{"formula": "rock-salt gallium arsenide", "sg": "No. 225", "case": "using the AlAs cell parameters", "measured": "unstrained GaAs (F-43m): longitudinal speed of sound = 5.24 km/s, transverse speed of sound = 3.35 km/s (single crystal, 300 K, piezoelectrically active shear mode); unstrained GaAs (cubic, F-43m): Debye temperature = 344 K", "xc": "GFN1-xTB (tight binding)", "longitudinal wave velocity of the polycrystalline aggregate [km/s]": 5.141, "S-wave velocity of the polycrystalline material [km/s]": 2.249, "Debye temperature (elastic) [K]": 296.6}
{"formula": "Sc2AlY3N6", "sg": "P2/m", "xc": "PBEsol", "lowest zone-center optical phonon frequency (negative if imaginary) [cm^-1]": 53.32}
{"formula": "AlBIn₂Sb₄", "sg": "No. 8", "xc": "PET-OMAD-S (machine-learned potential)", "lowest zone-center optical phonon frequency (negative if imaginary) [cm^-1]": 26.38}
{"formula": "Ag₃CoCu₂Sn₂", "sg": "No. 160", "xc": "MACE-MPA-0 (machine-learned potential)", "elastic stiffness c11 [GPa]": 127.8, "elastic stiffness c12 [GPa]": 86.62, "elastic stiffness c13 [GPa]": 68.16, "elastic stiffness c33 [GPa]": 127.9, "elastic stiffness c44 [GPa]": -4.16}
{"formula": "Rb2Te", "sg": "P63/mmc", "case": "at 4.5 GPa", "xc": "LDA", "conduction-band effective mass [m0]": 0.24}
{"formula": "Al₂GaInN₄", "sg": "No. 156", "case": "uniaxially strained by +1% along [11̄00]", "xc": "PET-OMAD-S (machine-learned potential)", "energy difference ΔE with respect to the unstrained lattice [meV per atom]": 0.838, "uniaxial stress (tension positive) [GPa]": 2.308}
{"formula": "As₂S₃Sb₂Te₃", "case": "2D sheet", "xc": "SCAN", "E_vac − E_CBM [eV]": 4.59}
{"formula": "Ge₃Nb₅", "sg": "No. 140", "xc": "PBE", "heat of formation [eV/atom]": -0.49}
{"formula": "tungsten phosphide", "sg": "No. 187", "xc": "PBE", "lowest zone-center optical phonon frequency (negative if imaginary) [cm^-1]": 390.2}
{"formula": "cubic lanthanum oxide", "case": "(111)-plane biaxial strain: +2.4%", "measured": "La2O3 (Ia-3): static permittivity = 17 (film, electrical measurement)", "xc": "PBEsol", "static dielectric constant ε_0": 18.9}
{"formula": "I₄Li₂Mg", "sg": "No. 111", "xc": "PBE", "calculated bandgap [eV]": 3.64}
{"formula": "HgSnCO", "sg": "R3m", "xc": "HSEsol", "calculated lowest direct band-gap energy E_dir [eV]": 0.228}
{"formula": "zincite (zinc oxide)", "case": "uniaxially strained by +1% along [0001]", "measured": "unstrained ZnO (wurtzite, P63mc): electronic permittivity = 3.75", "xc": "PBEsol", "remark": "doubtful", "mean clamped-ion dielectric constant": 5.862}
{"formula": "As₂Ga₃P", "sg": "No. 8", "case": "uniaxially strained by +1% along [010]", "xc": "MACE-MPA-0 (machine-learned potential)", "lowest zone-center optical phonon frequency (negative if imaginary) [cm^-1]": 68.80}
{"formula": "YH3", "sg": "Fm-3m", "case": "-1.2% biaxial strain in the (001) plane", "xc": "r2SCAN", "DOS near E_F (about ±0.2 eV) [states/eV per atom]": 0.051, "energy difference ΔE with respect to the unstrained lattice [meV per atom]": -0.036, "mean in-plane normal stress in the tension-positive convention [GPa]": -0.094}
{"formula": "LiPTe₄Zn", "sg": "No. 82", "xc": "PBEsol", "hole conductivity effective mass (directional harmonic mean) [m0]": 0.476, "arithmetic mean of the Voigt and Reuss shear moduli [GPa]": 7.98, "Hill-averaged Young's modulus [GPa]": 21.10, "elastic stiffness c11 [GPa]": 33.95, "elastic stiffness c12 [GPa]": 10.48}